As measured, unstrained ZnSe (F-43m) has a band gap of 2.8 eV (bulk). When 6H-ZnSe (-1.5% uniaxial deformation along [1-100]) is calculated with HSE06+D3(BJ), the theoretical band gap is 2.50 eV.
When Al3P2As [P3m1] is calculated with PET-OMat-S (machine-learned potential), the cell volume per atom is 21.7 Å³/atom.
Measurements on unstrained BiPd (Cmc21) find a volume of 20.90 Å³/atom (diffraction). When beta-BiPd (under biaxial strain of -0.8% in the (100) plane) is calculated with DFT (PBEsol), the cell volume per atom is 20.8 Å³/atom.
Experiment gives Al2SiO5 (P-1) a band gap of 9.4 eV (kyanite, 300 K, normal-incidence specular reflectance). When kyanite (Al2SiO5) [P-1] is calculated with HSE06+D4, the theoretical band gap is 7.60 eV.
We ran DFT-LDA on Ge7C [C2/m] and found that its cell volume per atom is 19.6 Å³/atom.
When ZnAl2 [P-3m1] is calculated with DFT (PBE), the density of states within about 0.2 eV of the Fermi energy is 0.353 states/eV per atom and the avg. Fermi velocity vF is 12.80 10⁵ m/s.
We ran GW (G0W0 from PBE) on α-CsPbBr3 (at 1.5 GPa) and found that its theoretical smallest valence-to-conduction band gap at the same k-point is 2.149 eV.
Measurements on TiO2 (P42/mnm) find a static permittivity of 114 (rutile, powder state). We ran DFT (PBEsol) on rutile TiO2 [P42/mnm] and found that its εs is 441.3.
We ran LAK on KBiHf2O6 [P4/mmm] (remark: doubtful) and found that its harmonic mean of the directional hole effective masses is 1.734 m0.
When SnSi3C2Ge2 [Cmm2] (at 5 GPa) is calculated with GFN1-xTB (tight binding), the density of states within about 0.2 eV of the Fermi energy is 0.252 states/eV per atom.
When SbBP2 [P-3m1] is calculated with DFT-LDA, the lowest ω_opt(Γ) (< 0 if imaginary) is -47.88 1/cm.
We ran rev-vdW-DF2 on Si4C3Ge [P3m1] (at 4.5 GPa) and found that its cell parameter a is 3.016 Å, its c-axis lattice parameter is 12.78 Å, its ρ_calc is 3.646 g/cc, its average nearest-neighbor distance ⟨dNN⟩ is 1.940 Å, its shortest Si nearest-neighbour distance is 1.856 Å and its longest Si–neighbour distance in the first coordination sphere is 1.893 Å.